{"formula": "ZrN", "sg": "P6₃/mmc", "case": "-0.5% uniaxial strain parallel to [0001]", "xc": "LDA+SOC", "density of states N(E) averaged over approximately E_F ± 0.2 eV [states/eV per atom]": 0.364, "mean Fermi speed [10⁵ m/s]": 4.631}
{"formula": "CdSnHg2Se4", "sg": "Pmmm", "case": "-4.5% biaxial strain in the (001) plane, other dimensions held", "xc": "PBEsol", "remark": "doubtful: the k-mesh, or the interpolation on it, may be too coarse", "density of states N(E) averaged over approximately E_F ± 0.2 eV [states/eV per atom]": 0.206}
{"formula": "cubic perovskite SrNbO₃", "sg": "Pm-3m", "case": "-1% uniaxial strain parallel to [110]", "xc": "r²SCAN", "density of states N(E) averaged over approximately E_F ± 0.2 eV [states/eV per atom]": 0.247}
{"formula": "Ca₂BiNbO₆", "sg": "I4/m", "xc": "r²SCAN", "theoretical electronic band gap [eV]": 2.3}
{"formula": "MnFe2Co2", "sg": "Fmmm", "case": "+2.25% biaxial strain in the (001) plane", "xc": "PBEsol", "net spin moment [μB per atom]": 2.1}
{"formula": "delafossite PdCoO₂", "sg": "R-3m", "case": "uniaxially strained by -4.5% along [1-100], zero transverse strain", "xc": "PBEsol", "mean nearest-neighbour (NN) spacing [Å]": 1.879, "distance from oxygen to the closest atom in its first coordination shell [Å]": 1.850, "longest O bond length in the first coordination shell [Å]": 1.966}
{"formula": "ordered Ga₀.₅Al₁.₅O₃", "sg": "R32", "xc": "WC", "remark": "doubtful: it includes the strain energy of another functional's geometry", "ΔE_f [eV atom⁻¹]": -2.8}
{"formula": "ordered HfSe₀.₇₅S₁.₂₅", "sg": "Cm", "case": "ordering with Cm symmetry, 58% of pairs unlike", "xc": "PBE+D3(BJ)", "volume [A^3/atom]": 23}
{"formula": "Ga₄TeSeS₂", "sg": "P3m1", "xc": "LDA", "ΔE_f [eV atom⁻¹]": -0.5}
{"formula": "Ga₄AlP₂Bi₃", "sg": "R3m", "xc": "PET-OMat-S (machine-learned potential)", "volume [A^3/atom]": 28}
{"formula": "marcasite-type RuSb₂", "xc": "PET-OMAD-S (machine-learned potential)", "volume [A^3/atom]": 21, "experiment": "volume 21.05 Å³/atom (diffraction)"}
{"formula": "InAlP2", "sg": "P-4m2", "case": "+1% uniaxial strain along [001]", "xc": "HSE06", "theoretical lowest direct band-gap energy E_dir [eV]": 2.526, "experiment": "Al0.5In0.5P (alloy, F-43m): smallest direct gap 2.69 eV (film, 5 K)"}
{"formula": "In5AlSb4As2", "sg": "Cm", "xc": "r²SCAN+D3(BJ)-ATM", "ΔE_f [eV atom⁻¹]": -0.3}
{"formula": "rutile GeO₂", "sg": "P4₂/mnm", "case": "biaxial ε_∥ = +0.75%, (001) plane", "xc": "PBE", "remark": "without LO-TO splitting", "highest-frequency Γ mode without LO–TO splitting [1/cm]": 774, "experiment": "unstrained GeO2 (rutile, P42/mnm): highest zone-centre phonon 870 cm⁻¹ (B2g Raman)"}
{"formula": "SnCSi6", "sg": "P-42m", "case": "+2.25% uniaxial strain along [001]", "xc": "GFN1-xTB (tight binding)", "ΔE vs. the undeformed cell [meV atom⁻¹]": 2.422, "σ (uniaxial, tension positive) [GPa]": 1.766}
{"formula": "SnZrSe₄", "case": "ultrathin sheet", "xc": "PBEsol", "ΔE_f [eV atom⁻¹]": -0.8}